Simulation summary

InSbSeTe2, 2D form
functional: HSE03
remark: doubtful: the step to a band edge, which was taken from another method's bands, may not hold here
electron affinity χ: 4.24 eV

Al2PAs (R3m), +1% uniaxial strain along [0001], other dimensions held
functional: HSE06@PBE
calculated lowest direct band-gap energy E_dir: 2.998 eV

Sc2CS (P3m1), -2.25% biaxial strain in (0001), no Poisson relaxation
functional: DFT-PBE
mean NN distance: 2.188 Å
minimum distance from C to its nearest neighbors: 2.039 Å
maximum distance from C to its first-shell neighbors: 2.222 Å

HfTiW2Si4 (Pm)
functional: PET-OMat-S (machine-learned potential)
average volume per atom: 15.1 Å^3/atom

Na2MgF4 (I4/mmm)
functional: DFT-PBEsol
mh* (harmonic average over directions): 3.284 m0
Voigt–Reuss–Hill shear modulus: 32.75 GPa
isotropic Young's modulus in the Voigt–Reuss–Hill (VRH) scheme: 82.95 GPa
second-order elastic constant C11: 123.0 GPa
second-order elastic constant C12: 21.35 GPa

Ca2AsH (P4/mmm)
functional: PET-OMAD-S (machine-learned potential)
incompressibility: 47 GPa

ordered W0.6Mo0.4N (Amm2), biaxially strained by -0.8% in the (100) plane
functional: DFT-PBEsol
remark: doubtful
strain energy Es: 3.244 meV/atom

tetragonal BaTiO3 (P4mm)
functional: PBEsol+U
remark: doubtful
min. optical phonon freq. at Γ (imag. as negative): 128.9 cm^-1

rock-salt germanium monosulfide
functional: DFT-PBE
average volume per atom: 20.0 Å^3/atom
experiment: GeS (Pnma): volume = 20.48 Å³/atom (diffraction)

zinc telluride (F-43m)
functional: DFT-PBE
average volume per atom: 29.5 Å^3/atom
experiment: volume = 28.22 Å³/atom (diffraction)

ordered In0.5Sc0.5N (P-4m2), biaxially strained by -0.5% in the (001) plane
functional: DFT-PBEsol
strain energy Es: 0.332 meV/atom
average in-plane normal stress (+ tensile, − compressive): -0.656 GPa

FeCoPtNi (Pmmm), +2% [010] uniaxial strain, lateral dimensions fixed
functional: DFT-PBEsol
remark: doubtful
Fermi-surface average of vF: 3.404 10⁵ m/s
strain energy Es: 4.524 meV/atom

Ge2N2O (Cmc21), biaxially strained by -0.5% in the (001) plane
functional: PBE0@PBE
calculated E_gap: 5.05 eV

wurtzite boron nitride, +2% biaxial strain in (11-20), no Poisson relaxation
functional: PW91
calculated lowest direct band-gap energy E_dir: 8.024 eV
experiment: BN (hexagonal (h-BN), P63/mmc): smallest direct gap = 6.45 eV (film, doped, 300 K, photocurrent excitation spectroscopy)

Fe2Pt3AuNi2 (Pmm2)
functional: SevenNet-0 (machine-learned potential)
average volume per atom: 13.8 Å^3/atom

Al3PAs2 (P3m1)
functional: PET-OMAD-S (machine-learned potential)
Voigt–Reuss–Hill shear modulus: 37.15 GPa
isotropic Young's modulus in the Voigt–Reuss–Hill (VRH) scheme: 95.12 GPa
second-order elastic constant C11: 130.0 GPa
second-order elastic constant C12: 48.07 GPa
second-order elastic constant C13: 38.72 GPa
second-order elastic constant C33: 138.2 GPa

V6GaSn4 (R-3m)
functional: DFT-PBE
a: 5.599 Å
cell length c: 21.71 Å

BaPI (Cc)
functional: GLLB-SC
calculated lowest direct band-gap energy E_dir: 1.125 eV

copper scandium oxide (R-3m), lattice fixed to that of CuInO2
functional: PET-OMat-S (machine-learned potential)
remark: without LO-TO splitting
highest Γ-point phonon frequency: 605 cm^-1

K3TaBi2O9 (P4/mmm)
functional: DFT-PBEsol
formation energy: -1.68 eV per atom

anatase titanium dioxide, pressurized to 10 GPa
functional: SCAN
remark: doubtful: it includes the strain energy of another functional's geometry
enthalpy relative to the P21/c phase: 67.58 meV/atom

BaSrRu2O6 (P4/mmm), ε_[110] = -1%, uniaxial
functional: SevenNet-0 (machine-learned potential)
average volume per atom: 13.0 Å^3/atom

Mg3GaN (Pm-3m)
functional: RPBE+SOC
average DOS within approximately ±0.2 eV of the Fermi level: 0.300 states/eV per atom

Na2TaNbO6 (R-3)
functional: SevenNet-0 (machine-learned potential)
remark: without LO-TO splitting
highest Γ-point phonon frequency: 899 cm^-1

copper gallium sulfide (P4/mmm), ε_[001] = +3%, uniaxial
functional: DFT-r2SCAN
remark: without LO-TO splitting
highest Γ-point phonon frequency: 281 cm^-1
experiment: unstrained CuGaS2 (chalcopyrite, I-42d): highest zone-centre phonon = 372 cm⁻¹ (Raman spectroscopy)

Na2Cd3S4 (P-43m)
functional: HSE06@PBE
calculated lowest direct band-gap energy E_dir: 2.348 eV

TiSSe (P-6m2), lattice fixed to that of MoSSe
functional: optB88-vdW
average DOS within approximately ±0.2 eV of the Fermi level: 0.344 states/eV per atom

rock-salt cesium hydride
functional: GW (G0W0 from PBE)
calculated lowest direct band-gap energy E_dir: 4.333 eV
experiment: band gap = 4.4 eV (at zero pressure)

Sr3MgNi14 (R3m)
functional: DFT-PBE
average volume per atom: 14.6 Å^3/atom

ordered Hf0.5Ti0.5O2 (Pc), biaxially strained by +0.5% in the (001) plane
functional: PET-OMat-S (machine-learned potential)
average volume per atom: 11.1 Å^3/atom

silicon carbide (Pm)
functional: AM05
average DOS within approximately ±0.2 eV of the Fermi level: 0.208 states/eV per atom

InGaAl2N4 (Pm), +1% biaxial strain in the (001) plane
functional: DFT-PBE
a: 5.319 Å
lattice constant b: 3.278 Å
cell length c: 5.650 Å
density: 4.964 g/cm3
mean NN distance: 1.943 Å
minimum distance from In to its nearest neighbors: 2.112 Å